DFT results

Q: What does GGA-PBEsol give for α-tantalum hemicarbide (+3% biaxial strain parallel to (11-20)) (remark: doubtful)?
A: The mean Fermi velocity is 3.793 10⁵ m/s.

Q: What does MACE-MPA-0 (machine-learned potential) give for Al3Co2Hf3Rh [P-62m, no. 189]?
A: The bulk modulus is 158 GPa.

Q: What does GGA-PBEsol give for ErSiTi [P4/nmm, no. 129]?
A: The largest spin moment on one atom is 2.571 μB.
Experimentally, it has an ordered moment of 8.4 μB (for Er, 2 K, neutron powder diffraction).

Task: estimate the PET-OMAD-S (machine-learned potential) result for CuIrNbRu [Pmmm, no. 47] (+1.2% biaxial strain parallel to (001)).
Answer: volume 14 Å³ per atom

Task: estimate the MS2 result for Ga2Hf6Si [P4/mmm, no. 123] (remark: doubtful: it includes the strain energy of another functional's geometry).
Answer: formation energy 0.1 eV per atom

Task: estimate the PET-OMat-S (machine-learned potential) result for Ga2LaZn4 [Cmmm, no. 65] (pressurized to 20 GPa).
Answer: volume 15 Å³ per atom

Task: estimate the GW (G0W0 from r2SCAN) result for sulfur [P2_1/c, no. 14].
Answer: computed band gap 4.1 eV
Experiment gives S (Fddd) a band gap of 2.65 eV (direct).

Q: What does PET-OMat-S (machine-learned potential) give for Mn2Ni3PtRu2 [C2/m, no. 12]?
A: The volume is 13 Å³ per atom.

Task: estimate the r2SCAN-L result for Mo3Nb2 [R-3m, no. 166].
Answer: density of states within about 0.2 eV of the Fermi level 0.565 states/eV per atom

Task: estimate the MS0 result for Rb2Na2Pb4SbAs3 [Cm].
Answer: computed smallest direct gap 0.669 eV

Q: What does WC give for Ni2Si2V [I4/mmm, no. 139]?
A: The formation energy is -0.4 eV per atom.

Task: estimate the LDA result for HfMo2Si3C6 [P3m1] (remark: doubtful: the average over energy may be far from the value at the Fermi level itself, and can even change the other way).
Answer: density of states within about 0.4 eV of the Fermi level 0.413 states/eV per atom

Task: estimate the MVS result for B5NPSb3 [Cm, no. 8].
Answer: density of states within about 0.2 eV of the Fermi level 0.033 states/eV per atom

Q: What does r2SCAN+D3(BJ) give for S2TaTe2Zr [P3m1, no. 156] (-3.6% uniaxial deformation along [1-100])?
A: The computed band gap is 0.0 eV.

Q: What does PET-OMat-S (machine-learned potential) give for Mn2C [P63/mmc]?
A: The volume is 9 Å³ per atom.

Q: What does HSE give for IrMo3Ta4 [Pmmm, no. 47] (+2.4% biaxial strain parallel to (001))?
A: The volume is 17 Å³ per atom.

Q: What does HISS give for Y3Sc3Al2N8 [R3m] (+0.75% uniaxial strain along [1-100])?
A: The volume is 12 Å³ per atom.

Task: estimate the DD-r2SCANH result for C6H8N3O5Re [P-1] (at 2 GPa).
Answer: computed band gap 5.6 eV

Q: What does r²SCAN give for CTaTi2 [P6_3/mmc, no. 194] (pressurized to 20 GPa)?
A: The change in volume is -9.102 %.

Q: What does r²SCAN give for I4Rb2S [I4/mmm, no. 139]?
A: The formation energy is -1.0 eV per atom.

Q: What does r2SCAN+D3(BJ)-ATM give for C4TaTi5 [P3m1, no. 156]?
A: The formation energy is -0.8 eV per atom.

Task: estimate the GGA-PBEsol result for FeLa2Se6Ti [Fm-3m, no. 225].
Answer: volume 22 Å³ per atom

Q: What does evGW0@r2SCAN give for MgS4Te2Zn5 [R3, no. 146]?
A: The computed smallest direct gap is 2.887 eV and the median energy of the optical transitions is 6.975 eV.

Task: estimate the PET-OMat-S (machine-learned potential) result for Sn2VSe5Te [P3m1] (remark: doubtful: it includes the strain energy of another functional's geometry).
Answer: formation energy -0.3 eV per atom

Task: estimate the PET-OMAD-S (machine-learned potential) result for Ca2Ir4Si3Zn [P-4m2, no. 115].
Answer: bulk modulus 155 GPa

Q: What does HSE12 give for PSbSr2Zn [Cmc2_1, no. 36] (pressurized to 4 GPa)?
A: The onset of strong absorption (10 per μm) is 2.356 eV, the reflectance at 589 nm is 30.66 %, the refractive index at 589 nm is 3.449, the extinction coefficient at 589 nm is 0.324, the refractive index at 193 nm is 1.606 and the extinction coefficient at 193 nm is 2.143.

Q: What does MVS give for cadmium telluride [P4_2/mnm, no. 136] (strained +1.12% in shear between [001] and [110])?
A: The computed smallest direct gap is 2.423 eV.
When unstrained CdTe (sphalerite, F-43m) is measured, the band gap is 1.5 eV (at Γ).

Q: What does GGA-PBEsol give for GaLaZn [Ima2, no. 46]?
A: The transverse speed of sound in a polycrystal is 2.460 km/s and the elastic Debye temperature is 291.0 K.

Q: What does OFR2 give for Mo6Ti7 [R-3m, no. 166] (-0.75% biaxial strain parallel to (0001))?
A: The computed band gap is 0.0 eV.

Q: What does M06-SX give for gallium selenide [I4/mmm, no. 139] (remark: doubtful)?
A: The computed band gap is 0.4 eV.
In the lab, GaSe (hexagonal) shows a band gap of 2.1 eV (300 K, direct).

Task: estimate the LDA result for C10H3Br2Cl2IN2 [P1, no. 1] (pressurized to 2 GPa) (remark: doubtful).
Answer: mean electron effective mass 2.82 electron masses

Q: What does r²SCAN give for AsO6SbSr [P-31c, no. 163]?
A: The onset of strong absorption (10 per μm) is 4.898 eV, the reflectance at 589 nm is 9.084 %, the refractive index at 589 nm is 1.863, the extinction coefficient at 589 nm is 0.000, the refractive index at 193 nm is 1.878 and the extinction coefficient at 193 nm is 0.549.